Simulation summary

ZrHfN (Cmmm), -0.8% biaxial strain in the (100) plane; PBE; N(E_F): 0.462 states/eV per atom; mean biaxial stress (tension positive): -3.333 GPa
HgSe (F-43m), on the lattice of HgS; PBEsol; Voigt–Reuss–Hill shear modulus: 6.03 GPa; modulus of elasticity (Hill average): 17.72 GPa; C11: 97.01 GPa; C12: 92.47 GPa; C44: 11.33 GPa; ν_H: 0.469; vs expt.: unstrained HgSe (F-43m): shear modulus 14.8 GPa (isotropic average of measured elastic constants), C11 69 GPa (0 K, 10 MHz ultrasonic pulse-echo), C12 43.1 GPa (at 300 K, by pulse-echo sound-velocity measurements), C44 22 GPa (single crystal, 298 K), Poisson's ratio 0.361 (isotropic average of measured elastic constants)
CaC2-type SrC₂, -1.5% uniaxial strain along [110]; PET-OMAD-S (machine-learned potential); average volume per atom: 18.2 Å³/atom; vs expt.: unstrained SrC2 (I4/mmm): volume 19.09 Å³/atom (diffraction)
Ge₃HfO₈ (Immm); PBEsol; lattice parameter a: 5.964 Å; unit-cell parameter b: 6.345 Å; lattice parameter c: 6.487 Å; D_calc: 7.095 g/cc; average nearest-neighbor distance: 1.911 Å; shortest bond length from O to its first coordination sphere: 1.881 Å
TiHfCSi (Pmn2₁), -2.4% biaxial strain in the (001) plane; PBEsol; lattice parameter a: 2.967 Å; unit-cell parameter b: 6.788 Å; lattice parameter c: 5.117 Å; D_calc: 8.588 g/cc; average nearest-neighbor distance: 2.181 Å; shortest bond length from Ti to its first coordination sphere: 2.101 Å
Ti₃C₂Ta (P6₃/mmc); PET-OMat-S (machine-learned potential); Voigt–Reuss–Hill shear modulus: 57.35 GPa; modulus of elasticity (Hill average): 154.7 GPa; C11: 300.7 GPa; C12: 156.7 GPa; C13: 92.37 GPa; C33: 264.3 GPa
Hg2ZnS3 (P3m1); PBE (remark: without LO-TO splitting); highest-frequency Γ mode without LO–TO splitting: 300 1/cm
FeMnCa₂Si₂ (P4̄m2), +2.25% shear strain between [001] and [100]; PBEsol; magnetic moment: 0.51 Bohr magnetons per atom
ordered Sn₀.₂₅Si₀.₂₅Ge₀.₅ (R3m); PBEsol; relative energy vs. the P3m1 ordering with 17% heteroatomic pairs: 0.709 meV/atom
Rb2MnTe2 (Ibam), +4.5% shear strain between [001] and [100]; PBEsol (remark: doubtful); effective mass of electrons: 5.05 m₀
ordered Cd₀.₅Zn₀.₅S (P3m1), +2.4% biaxial strain in the (10-10) plane, other dimensions held; revPBE; harmonic mean of the directional hole effective masses: 0.489 m₀; energy difference ΔE with respect to the unstrained lattice: 10.33 meV/atom; mean biaxial stress (tension positive): 2.718 GPa
MgAg (Pm3̄m); MACE-MPA-0 (machine-learned potential); average volume per atom: 18.5 Å³/atom; vs expt.: volume 16.85 Å³/atom (diffraction)
L10 AlTi, at 3 GPa; MEAM (force field); average volume per atom: 16.2 Å³/atom
rock-salt CsF (Fm-3m), at 3 GPa; HSE06@PBE; computed smallest valence-to-conduction band gap at the same k-point: 7.555 eV
Al₂CuNi (P4/mmm); revPBE (remark: without LO-TO splitting); highest-frequency Γ mode without LO–TO splitting: 336 1/cm
InRh₂LaSb (I4mm); MACE-MPA-0 (machine-learned potential); ΔE_f: -0.68 eV atom⁻¹